Calculated properties

formula & symmetry & system & functional & remark & result & experiment \\
\hline
Cd₃SnSe₄ & I4̄2m & - & r2SCAN+D3(BJ) & - & theoretical widest band gap in the vicinity of the Fermi level 1.252 eV; theoretical ε(lowest unoccupied) − ε(highest occupied) 1.252 eV & - \\
InGaSSe & R3m & Co substituting for In (next to 1 Ga and 3 S), 12.5% Co & HSE06+D3(BJ) & - & theoretical widest band gap in the vicinity of the Fermi level 0.842 eV; theoretical ε(lowest unoccupied) − ε(highest occupied) 0.298 eV; total spin moment per cell 2 μB; largest atomic spin magnetic moment 2.299 μB & - \\
MgTiNi₂Sb₂ & I4̄2d & Te_Sb center, 6.25% Te & HSE06 hybrid DFT & - & theoretical widest band gap in the vicinity of the Fermi level 0.410 eV; theoretical ε(lowest unoccupied) − ε(highest occupied) 0.000 eV & undoped MgTiNi2Sb2 (alloy, F-43m): band gap = 0.22 eV (thermal activation of electrical conductivity) \\
MgAl2O4 spinel & Fd-3m & Mo substituting for Al, 1 in 16 & HSE06 hybrid DFT & - & theoretical widest band gap in the vicinity of the Fermi level 3.815 eV; theoretical ε(lowest unoccupied) − ε(highest occupied) 3.815 eV; total spin moment per cell 3 μB & - \\
In3AlAs4 & I-42m & - & HISS & - & theoretical widest band gap in the vicinity of the Fermi level 1.337 eV; theoretical ε(lowest unoccupied) − ε(highest occupied) 1.337 eV & - \\
Zn₆S₃SeTe₂ & Cm & neutral V_S center (site 1 of 3), 24-atom cell & TASK & - & theoretical widest band gap in the vicinity of the Fermi level 2.220 eV; theoretical ε(lowest unoccupied) − ε(highest occupied) 2.220 eV & - \\
CsH & P-6m2 & neutral Li interstitial, 36-atom cell & MGGAC & - & theoretical widest band gap in the vicinity of the Fermi level 3.515 eV; theoretical ε(lowest unoccupied) − ε(highest occupied) 0.000 eV & CsH (Fm-3m): band gap = 4.4 eV (at zero pressure) \\
Ga₂Al₅P₇ & Imm2 & - & DFT-LDA & - & theoretical widest band gap in the vicinity of the Fermi level 1.452 eV; theoretical ε(lowest unoccupied) − ε(highest occupied) 1.452 eV & - \\
ordered YSc₀.₅In₀.₅N₂ & Pmm2 & - & M05-2X & - & theoretical widest band gap in the vicinity of the Fermi level 4.593 eV; theoretical ε(lowest unoccupied) − ε(highest occupied) 4.593 eV & - \\
Hg₂AsCl₂ & C2/m & - & HSE06 hybrid DFT & - & theoretical widest band gap in the vicinity of the Fermi level 2.212 eV; theoretical ε(lowest unoccupied) − ε(highest occupied) 2.212 eV & - \\
Cs₂Sn₂O₃ & R3̄m & neutral V_O center, 28-atom cell & HSE06 hybrid DFT & - & theoretical widest band gap in the vicinity of the Fermi level 0.849 eV; theoretical ε(lowest unoccupied) − ε(highest occupied) 0.849 eV & - \\
Bi2STeI2 & - & Se substituting for I (site 2 of 2) in a sheet, 1 in 12 & HSE06 hybrid DFT & - & theoretical widest band gap in the vicinity of the Fermi level 2.064 eV; theoretical ε(lowest unoccupied) − ε(highest occupied) 0.000 eV & - \\
AgCr₄AlS₈ & F4̄3m & neutral Al_Cr center, 28-atom cell & HISS & not the ground state & theoretical widest band gap in the vicinity of the Fermi level 2.325 eV; theoretical ε(lowest unoccupied) − ε(highest occupied) 2.325 eV; total spin moment per cell 21 μB; largest atomic spin magnetic moment 3.011 μB & - \\
Sc₂CrSbO₈ & Cmmm & neutral Liᵢ center, 24-atom cell & HLE16 & - & theoretical widest band gap in the vicinity of the Fermi level 1.191 eV; theoretical ε(lowest unoccupied) − ε(highest occupied) 0.000 eV & - \\
ZnVO3 & Cmcm & Cl substituting for O (4-fold site), 1 in 18 & HSE06 hybrid DFT & doubtful & theoretical widest band gap in the vicinity of the Fermi level 1.554 eV & - \\
Sr₂RuFeO₆ & C2/m & neutral V_Fe center, 40-atom cell & M08-SO & doubtful & theoretical widest band gap in the vicinity of the Fermi level 2.337 eV; theoretical ε(lowest unoccupied) − ε(highest occupied) 2.337 eV & - \\
barium zirconium oxide & I4/mcm & Ca_Zr center, 12.5% Ca & DFT (PBEsol) & doubtful: the moment doesn't fit the electron count, so bands are partly filled on this k-mesh & theoretical widest band gap in the vicinity of the Fermi level 3.397 eV; theoretical ε(lowest unoccupied) − ε(highest occupied) 0.000 eV & undoped BaZrO3 (Pm-3m): band gap = 4.97 eV (powder, 295 K, diffuse reflectance) \\
Nb₂FePtSn₂ & Fdd2 & - & HISS & - & theoretical widest band gap in the vicinity of the Fermi level 1.330 eV; theoretical ε(lowest unoccupied) − ε(highest occupied) 1.330 eV & - \\
CuC₄NH₃I & P1̄ & - & r2SCAN+D3(BJ) & - & theoretical widest band gap in the vicinity of the Fermi level 0.898 eV; theoretical ε(lowest unoccupied) − ε(highest occupied) 0.898 eV & band gap = 2.28 eV (powder, diffuse reflectance) \\
CaSc₂MoO₆ & R3 & - & DFT (PBEsol) & - & theoretical widest band gap in the vicinity of the Fermi level 2.699 eV; theoretical ε(lowest unoccupied) − ε(highest occupied) 0.000 eV & - \\
KCu₂NbSe₄ & Pm & As_Se center (next to 1 Cu and 1 Nb), 1 in 16 & vdW-DF-cx & - & theoretical widest band gap in the vicinity of the Fermi level 1.135 eV; theoretical ε(lowest unoccupied) − ε(highest occupied) 0.071 eV & - \\
Rb₃CrH₆ & Fm3̄m & neutral V_Rb center (12-fold site), 40-atom cell & TASK & - & theoretical widest band gap in the vicinity of the Fermi level 3.777 eV; theoretical ε(lowest unoccupied) − ε(highest occupied) 0.000 eV & - \\
Ca₄Y₇PbO₁₆ & Cm & close pair & HSE06 hybrid DFT & - & theoretical widest band gap in the vicinity of the Fermi level 2.698 eV; theoretical ε(lowest unoccupied) − ε(highest occupied) 2.698 eV; E(pair) − E(isolated defects) -0.869 eV & - \\
BaBS₃ & P1 & Y_Ba center (10-fold site), 1 in 6 & BEEF-vdW & - & theoretical widest band gap in the vicinity of the Fermi level 1.547 eV; theoretical ε(lowest unoccupied) − ε(highest occupied) 0.121 eV & - \\
AgInGa₄Te₈ & C2 & Cd_Ga center (site 2 of 3), 25% Cd & TASK & - & theoretical widest band gap in the vicinity of the Fermi level 0.697 eV; theoretical ε(lowest unoccupied) − ε(highest occupied) 0.000 eV & - \\
ordered In₀.₅Ga₀.₁₂₅Al₀.₃₇₅Sb & R3m & - & M05-2X & - & theoretical widest band gap in the vicinity of the Fermi level 2.807 eV; theoretical ε(lowest unoccupied) − ε(highest occupied) 2.807 eV & - \\
BaRuCoO₅ & C2/c & neutral V_O center (site 1 of 3), 32-atom cell & HSE06 hybrid DFT & doubtful & theoretical widest band gap in the vicinity of the Fermi level 1.175 eV; theoretical ε(lowest unoccupied) − ε(highest occupied) 1.175 eV; total spin moment per cell 4 μB; largest atomic spin magnetic moment 2.951 μB & - \\
In₃Al₄P₂As₅ & Cm & - & DFT-LDA & - & theoretical widest band gap in the vicinity of the Fermi level 0.951 eV; theoretical ε(lowest unoccupied) − ε(highest occupied) 0.951 eV & - \\
Sr₂MnSi₂O₇ melilite & - & neutral Cuᵢ center, 48-atom cell & HSE06 hybrid DFT & - & theoretical widest band gap in the vicinity of the Fermi level 2.096 eV; theoretical ε(lowest unoccupied) − ε(highest occupied) 2.096 eV; total spin moment per cell 19 μB; largest atomic spin magnetic moment 4.251 μB & - \\
Sn₅O₆ & P2₁/c & Tl_Sn center (site 1 of 3), 5% Tl & rev-vdW-DF2 & - & theoretical widest band gap in the vicinity of the Fermi level 1.214 eV; theoretical ε(lowest unoccupied) − ε(highest occupied) 0.000 eV & - \\
SrCu₂SiS₄ & I4̄2m & Ge_Si center, 1 in 4 & DSH & - & theoretical widest band gap in the vicinity of the Fermi level 2.903 eV; theoretical ε(lowest unoccupied) − ε(highest occupied) 2.903 eV & undoped SrCu2SiS4 (P3121): band gap = 3.04 eV (powder, 295 K, diffuse reflectance) \\
elemental silicon & P222₁ & - & SCC-DFTB (tight binding) & - & theoretical widest band gap in the vicinity of the Fermi level 1.927 eV; theoretical ε(lowest unoccupied) − ε(highest occupied) 1.927 eV & Si (diamond, Fd-3m): band gap = 1.12 eV (300 K) \\